Computed values

| formula | space group | case | theory | remark | result | experimental value |
|---|---|---|---|---|---|---|
| Bi₂Sb₂Se₃Te₃ | Cm, monoclinic | neutral Se vacancy defect (VSe) (site 2 of 3), supercell size: 30 atoms | HSE06 hybrid DFT | - | theoretical largest eigenvalue gap in the neighborhood of the Fermi level 0.562 eV; theoretical electronic gap between occupied and empty levels 0.562 eV | - |
| hexagonal GaTe | - | - | PBE+D3(BJ) | - | V/N 30.0 Å³/atom | GaTe (C2/m): volume 29.94 Å³/atom (diffraction) |
| magnesium zinc oxide (MgZnO₂) | P4/mmm, tetragonal | (110) surface, 10.6-Å-thick slab | DFT-LDA | - | electron affinity 2.99 eV | - |
| NaH₃SeO₅ | Cc, monoclinic | - | DFT (PBEsol) | - | bulk modulus B 25 GPa | - |
| B20-type MnGe | - | (001) surface, 9.5-Å-thick slab | PET-OMat-S (machine-learned potential) | - | surface energy σ 1.26 J m⁻² | - |
| lead titanium tin oxide (Pb₃Ti₂SnO₉) | Cmm2, orthorhombic | neutral Pb vacancy defect (VPb) (site 1 of 2), relative to the pure elements, supercell of 30 atoms | DFT (PBE) | - | E_form 3.99 eV | - |
| Sn2Si7C | P1 | neutral C-on-Sn antisite (site 1 of 2), 30-atom cell, from the pure elements | r2SCAN meta-GGA | doubtful: it includes the strain energy of another functional's geometry | E_form 0.58 eV | - |
| AuAg₃As₄O₁₂ | C2, monoclinic | - | r²SCAN+D3(BJ)-ATM | doubtful: it includes the strain energy of another functional's geometry | E_mix (ref. AgAsO₃ and AuAsO₃, both C2/c) 13.12 meV atom⁻¹ | - |
| magnesium cadmium oxide (MgCd₃O₄) | Cmc2₁, orthorhombic | - | AM05 | - | harmonic average of the effective mass of holes over crystal directions 0.442 m0 | - |
| ThSe₂S | Pm, monoclinic | - | r²SCAN+D3(BJ) | - | mean nearest-neighbor distance dNN(Se) 2.478 angstrom; mean nearest-neighbor distance dNN(S) 2.562 angstrom | - |
| magnesium zinc cadmium oxide (MgZnCd₂O₄) | Amm2, orthorhombic | - | DFT (PBEsol) | - | V/N 14.6 Å³/atom | - |
| Sc2TaVO8 | I-4 | - | r2SCAN meta-GGA | - | lattice parameter along the a axis 4.935 angstrom; c-axis lattice parameter 10.53 angstrom; D_calc 5.823 g/cc; mean nearest-neighbour distance 1.868 angstrom; mean nearest-neighbour (NN) distance of scandium for a coordination number of 8 2.232 angstrom | - |
| rock-salt PbSe | - | (001) surface, 12.3-Å-thick slab | WC | - | electron affinity 3.64 eV | PbSe (Fm-3m): electron affinity 4.2 eV |
| potassium magnesium phosphide (KMgP) | Cmme, orthorhombic | neutral H interstitial defect (Hᵢ), -4.5% biaxial epitaxial strain on (110) (ordered-phase indexing), 24-atom simulation cell, elemental phases as reference | MACE-MPA-0 (machine-learned potential) | - | E_form 0.70 eV | - |
| Mg3Cu2Ag3 | C222 | - | DFT-LDA | - | electronic DOS in a window of about ±0.4 eV centered on the Fermi energy 0.271 states/eV per atom; E_mix (ref. Mg₃Cu₅ and Mg₃Ag₅, both C222) 21.25 meV atom⁻¹ | - |
| scandium indium nitride (Sc₃In₂N₅) | R3̄m, rhombohedral | neutral Sc vacancy defect (VSc) (site 1 of 2), supercell size: 30 atoms | DFT (PBEsol) | doubtful: the moment doesn't fit the electron count, so bands are partly filled on this k-mesh | net magnetic moment of the simulation cell (spin only) 1.258 μ_B; highest spin moment of any atom 0.243 μ_B | - |
| iron scandium indium sulfide (Fe₂Sc₃InS₈) | R3̄m, rhombohedral | - | MACE-MPA-0 (machine-learned potential) | - | V/N 21.0 Å³/atom | - |
| cotunnite-type CaH₂ | - | (010) surface, 5.4-Å-thick slab | r2SCAN meta-GGA | - | IP 4.74 eV | - |
| SnGe₂SeTe₂ | P3m1, trigonal | - | HSE06 hybrid DFT | - | theoretical largest eigenvalue gap in the neighborhood of the Fermi level 0.556 eV; theoretical electronic gap between occupied and empty levels 0.556 eV | - |
| In₃AsSb₂ | P3m1, trigonal | (112̄0) surface, 9.0-Å-thick slab | SevenNet-l3i5 (machine-learned potential) | - | surface energy σ 0.29 J m⁻² | - |
| V6HgGe | Pm-3 | neutral Ge-on-Hg antisite, 32-atom cell | DFT (PBEsol) | - | highest spin moment of any atom 0.041 μ_B | - |
| Cu2Sb | P4/nmm | Pb substituting for Sb, 1 in 8 | DFT (PBEsol) | - | energy of substitution 0.48 eV | - |
| InBi₂SbTe₆ | - | neutral Te vacancy defect (VTe) (next to 3 Bi, 1 In and 2 Sb) in a sheet, supercell size: 20 atoms | PW91 | doubtful | WF 4.59 eV | - |
| hafnium zirconium nitride (HfZr₂N₃) | P3̄m1, trigonal | (101̄0) surface, 5.6-Å-thick slab | DFT (PBE) | - | WF 3.78 eV | - |
| Y₂Ge₂Te₅ | P3̄m1, trigonal | Sn on the Ge site (SnGe), site fraction 1/8 | HSE06@PBE | - | theoretical largest eigenvalue gap in the neighborhood of the Fermi level 1.330 eV; theoretical electronic gap between occupied and empty levels 1.330 eV | - |
| Li₆AgZn intermetallic | R3̄m, rhombohedral | neutral antisite Li on the Ag sublattice (LiAg), relative to the pure elements, supercell of 32 atoms | r²SCAN+SOC | doubtful: it includes the strain energy of another functional's geometry | E_form 0.60 eV | - |
| wolframite-type ScTaO4 | P2/c | (001) surface, 5.2 Å film | DFT (PBEsol) | doubtful: it includes the strain energy of another functional's geometry | surface energy σ 1.29 J m⁻² | - |
| copper niobium oxide (CuNbO₃) | C2/m, monoclinic | (100) surface, 7.6-Å-thick slab | AM05 | - | surface energy σ 0.46 J m⁻² | - |
| BeGeAs₂ | R3m, rhombohedral | Si on the Ge site (SiGe), site fraction 1/7 | PET-MAD-S 1.6 (machine-learned potential) | - | energy of substitution -0.25 eV | - |
| Zn4CdS4Se | Cm | - | r2SCAN meta-GGA | - | mean nearest-neighbour (NN) distance of cadmium for a coordination number of 4 2.530 angstrom; mean nearest-neighbour (NN) distance of zinc for a coordination number of 4 2.369 angstrom | - |
| cobalt nickel silicide (CoNiSi₂) | P2₁, monoclinic | (001) surface, 13.3-Å-thick slab | DFT-LDA | - | theoretical energy gap 0.00 eV | - |
| Mg₃Li₂As₂S | P4/mmm, tetragonal | neutral Mg vacancy defect (VMg) (6-fold site), supercell size: 32 atoms | r2SCAN meta-GGA | - | electronic DOS in a window of about ±0.4 eV centered on the Fermi energy 0.300 states/eV per atom | - |